Q: What does HSE06 hybrid DFT give for Cu3PO4 (C2/c, monoclinic)?
A: The calculated band gap Eg is 2.33 eV.

Q: What does HSE06 hybrid DFT give for In2TeO6 (P321, trigonal)?
A: The calculated band gap Eg is 3.17 eV.

Q: What does r2SCAN meta-GGA give for TbRe2SiC (Cmcm, orthorhombic) (remark: 4f levels left out)?
A: The calculated band gap Eg is 0.00 eV.

Q: What does r2SCAN meta-GGA give for Hg3Te2 (P-3m1)?
A: The calculated band gap Eg is 0.00 eV.

Q: What does r2SCAN meta-GGA give for HoOCl (P4/nmm, tetragonal) (remark: 4f levels left out)?
A: The calculated band gap Eg is 5.73 eV.

Task: estimate the HSE06 hybrid DFT result for SrCa2(O2)3 (C2/c, monoclinic).
Answer: calculated band gap Eg 5.14 eV

Task: estimate the HSE06 hybrid DFT result for KTeF5 (P4/nmm).
Answer: calculated band gap Eg 6.61 eV

Task: estimate the r2SCAN meta-GGA result for NaAlGeO4 (Pc, monoclinic).
Answer: calculated band gap Eg 4.64 eV

Q: What does DD-r2SCANH give for K3Na(SO4)2 (P-3m1)?
A: The calculated band gap Eg is 10.40 eV.

Task: estimate the r2SCAN+rVV10 result for TlCl3 (Pnnm, orthorhombic).
Answer: calculated band gap Eg 1.71 eV

Task: estimate the r2SCAN+rVV10 result for NiTi2Te4 (C2/m, monoclinic).
Answer: calculated band gap Eg 0.00 eV

Task: estimate the HSE06 hybrid DFT result for SrSnAs2 (R-3m, rhombohedral).
Answer: calculated band gap Eg 0.00 eV

Q: What does G0W0 with spin-orbit coupling give for Na2SO3 (P-3, trigonal)?
A: The calculated band gap Eg is 8.48 eV.

Q: What does HSE06 hybrid DFT give for rh-In2O3?
A: The calculated band gap Eg is 2.74 eV.
As measured, In2O3 (R-3c) has a band gap of 3.0 eV (corundum type, approximate).

Q: What does r2SCAN meta-GGA give for Na6Cr2O9 (Fm-3m, cubic)?
A: The calculated band gap Eg is 1.14 eV.

Task: estimate the DFT (PBE) result for Lu2AsTe (R-3m, rhombohedral).
Answer: calculated band gap Eg 0.00 eV

Task: estimate the HSE06 hybrid DFT result for LuBiO4 (Cmmm, orthorhombic).
Answer: calculated band gap Eg 1.60 eV

Q: What does HSE06 hybrid DFT give for KMgP (P4/nmm, tetragonal)?
A: The calculated band gap Eg is 2.58 eV.

Task: estimate the HSE06+D3 result for KPbOF (P4/nmm, tetragonal).
Answer: calculated band gap Eg 3.91 eV

Task: estimate the DD-r2SCANH with spin-orbit coupling result for ZnAl2O4 spinel (Fd-3m, cubic).
Answer: calculated band gap Eg 7.82 eV

Task: estimate the r2SCAN meta-GGA result for Hf3In6Sn3B4 (P-3m1, trigonal).
Answer: calculated band gap Eg 0.00 eV

Task: estimate the HSE06 hybrid DFT result for BaCu2S2 (C2/m, monoclinic).
Answer: calculated band gap Eg 1.81 eV
When BaCu2S2 (phase not stated) is measured, the band gap is 2.3 eV.

Task: estimate the HSE06 hybrid DFT result for Zr2N2S (P-3m1, trigonal).
Answer: calculated band gap Eg 1.43 eV
As measured, Zr2N2S (P63/mmc) has an optical gap of 2.9 eV (film, nanostructure, 99 nm, ellipsometry).

Q: What does r2SCAN+rVV10 give for Ba3S4I2 (C2/c, monoclinic)?
A: The calculated band gap Eg is 2.47 eV.

Q: What does r2SCAN meta-GGA give for Cs3MgCl5 (I4/mcm)?
A: The calculated band gap Eg is 5.25 eV.

Q: What does HSE06+D3 give for CaIn2Se4 (I-4, tetragonal)?
A: The calculated band gap Eg is 2.34 eV.

Q: What does r2SCANh give for rock-salt CsH (Fm-3m)?
A: The calculated band gap Eg is 3.26 eV.
Measurements on CsH (Fm-3m) find a band gap of 4.4 eV (at zero pressure).

Task: estimate the r2SCAN meta-GGA result for YBi2O4I (P4/mmm, tetragonal).
Answer: calculated band gap Eg 1.76 eV

Task: estimate the r2SCAN+D4 result for ScGaS3 (P-3m1).
Answer: calculated band gap Eg 1.38 eV

Task: estimate the r2SCAN+rVV10 result for AgCuI2 (I-42d).
Answer: calculated band gap Eg 1.45 eV

Task: estimate the r2SCAN meta-GGA result for orthorhombic perovskite CaZrS3.
Answer: calculated band gap Eg 1.55 eV

Task: estimate the r2SCAN+rVV10 result for ZnGaPS (R3m).
Answer: calculated band gap Eg 2.24 eV